{"compound": "trigonal EuNi(OH)2Cl2", "space_group": "P3m1", "method": "DFT-HSE06", "calculated least direct gap [eV]": 0.86}
{"compound": "defect chalcopyrite MgGa2Se4", "method": "DFT-HSE06", "calculated least direct gap [eV]": 2.97, "calculated band gap with spin-orbit coupling [eV]": 2.83, "calculated least direct gap with spin-orbit coupling [eV]": 2.83, "expt.": "band gap = 2.96 eV (defect chalcopyrite-like, tetragonal, powder, 300 K, UV-Vis-NIR diffuse reflectance)"}
{"compound": "triclinic Rb2PuI4Cl2", "space_group": "P-1", "method": "r²SCAN+rVV10", "calculated least direct gap [eV]": 0.66, "calculated band gap with spin-orbit coupling [eV]": 0.71}
{"compound": "cubic Rb2LiSbF6", "space_group": "Fm-3m", "method": "DFT-HSE06", "calculated least direct gap [eV]": 5.78, "calculated band gap with spin-orbit coupling [eV]": 5.07, "calculated least direct gap with spin-orbit coupling [eV]": 5.62}
{"compound": "monoclinic K2Mn2C12O12·2H2O", "space_group": "P21/c", "method": "DFT-HSE06", "calculated least direct gap [eV]": 3.29}
{"compound": "LaBi3O4Cl4", "space_group": "Amm2", "method": "DFT-r2SCAN", "calculated least direct gap [eV]": 3.14, "calculated band gap with spin-orbit coupling [eV]": 2.66}
{"compound": "monoclinic Eu2AlH7 (europium aluminum hydride)", "space_group": "C2/c", "method": "DFT-r2SCAN", "calculated least direct gap [eV]": 0.49}
{"compound": "monoclinic C10H8B2N4F4", "space_group": "C2/m", "method": "DFT-HSE06", "calculated least direct gap [eV]": 2.23, "calculated band gap with spin-orbit coupling [eV]": 2.23}
{"compound": "cubic RbMgBO3", "space_group": "P213", "method": "DFT-HSE06", "calculated least direct gap [eV]": 6.34, "calculated band gap with spin-orbit coupling [eV]": 6.19}
{"compound": "monoclinic C13H14N4S", "space_group": "Pc", "method": "DFT-HSE06", "calculated least direct gap [eV]": 4.15, "calculated band gap with spin-orbit coupling [eV]": 4.15}
{"compound": "C26H32N2NiO2S4", "space_group": "P-1", "method": "DFT-HSE06", "calculated least direct gap [eV]": 3.32, "calculated band gap with spin-orbit coupling [eV]": 3.30}
{"compound": "rhombohedral BaSiH6", "space_group": "R-3m", "method": "DFT-HSE06", "calculated least direct gap [eV]": 4.10, "calculated band gap with spin-orbit coupling [eV]": 2.73}